Computed values

Formula; Space group; Case; Functional; Remark; Result; experiment
MnTiO3; R3c; -; DFT-PBEsol; -; largest local magnetic moment (spin contribution) 4.152 Bohr magnetons; ordered moment 3.9 μB (for Mn, 2 K, neutron diffraction)
InAlPAs; R3m; -; PET-OMat-S (machine-learned potential); -; formation energy from the elements -0.35 eV/atom; -
hexagonal SiSn; P63mc; uniaxial strain ε = +1% along [1-100]; DFT-PBE; -; mean atomic volume 28.3 Å³/atom; -
tetragonal lithium indium diselenide; P-4m2; -; DFT-r2SCAN; -; formation energy from the elements -1.05 eV/atom; -
orthorhombic NbS8Ti2V; Pmmm; shear strain of +1.5% between the [010] and [100] directions; DFT (LDA); -; "DOS within ~0.4 eV of EF 0.521 states/eV per atom; largest local magnetic moment (spin contribution) 0.000 Bohr magnetons"; -
trigonal Se; P3221; -2.4% biaxial strain in the (0001) plane; r2SCAN+rVV10; -; "strain energy 2.208 meV atom⁻¹; direction-averaged in-plane stress σip (positive for tension) -0.594 GPa"; -
3R-MoSSe; -; under biaxial strain of -3% in the (0001) plane; MACE-MPA-0+D3(BJ) (machine-learned potential); without LO-TO splitting; highest optical phonon frequency at Γ 445 1/cm; MoSSe (Janus 2H-type monolayer, P3m1): highest zone-centre phonon 444 cm⁻¹ (monolayer, 10 K, Raman)
trigonal tellurium; P3121; under 4.5 GPa; DFT (LDA); -; lowest zone-center optical phonon frequency (negative if imaginary) 79.27 1/cm; -
MnAsS; Pnma; -; WC; not the ground state; formation energy from the elements -0.29 eV/atom; -
trigonal CdMg2O3; P-3m1; fixed Mg2ZnO3 cell; DFT-PBEsol; -; mh* (harmonic average over directions) 1.440 m0; -
orthorhombic aluminum tantalate; Cmc21; +2.25% equibiaxial strain in (001), other strain components zero; MACE-MPA-0 (machine-learned potential); -; "strain energy 13.66 meV atom⁻¹; direction-averaged in-plane stress σip (positive for tension) 7.567 GPa"; -
InMgBiH6; P3m1; -; GW (G₀W₀@PBE); -; calculated band gap Eg 1.24 eV; -
orthorhombic Cu3F12FeK4; Amm2; -; DFT-r2SCAN; -; net magnetic moment μ 0.20 μB/atom; -
cubic InPtSn; F-43m; -; PET-MAD-S 1.6 (machine-learned potential); -; mean atomic volume 22.1 Å³/atom; -
rhombohedral GeLi2MoO6; R-3; shear strain of +3% between the [11-20] and [1-100] directions; optB88-vdW; -; "strain energy 3.071 meV atom⁻¹; tangential stress 3.319 GPa"; -
trigonal Cl6CuRb2Sb; P-3m1; -; DFT-PBE; doubtful; mh* (harmonic average over directions) 4.410 m0; -
trigonal In3NSb2; P3m1; -; DFT-PBE; -; formation energy from the elements 0.21 eV/atom; -
monoclinic Hg2Se3Zn; C2; -; PBE+D3(BJ); -; mh* (harmonic average over directions) 0.650 m0; -
WSe2; -; sheet; PET-OMat-S+D3(BJ) (machine-learned potential); -; lowest zone-center optical phonon frequency (negative if imaginary) 169.4 1/cm; -
KRbMn2F6; Fm-3m; -; DFT-PBEsol; -; formation energy from the elements -2.55 eV/atom; -
trigonal AsIn3PSb; P3m1; -; DFT (LDA); -; calculated band gap Eg 0.00 eV; -
tin disulfide; -; two-dimensional structure; SevenNet-l3i5 (machine-learned potential); -; average two-dimensional elastic modulus E2D 55.41 N/m; -
Cd5S4Se; I-4m2; -; B3LYP; -; calculated band gap Eg 2.22 eV; -
Pb2SbBr; P3m1; -; GLLB-SC; -; mh* (harmonic average over directions) 0.907 m0; -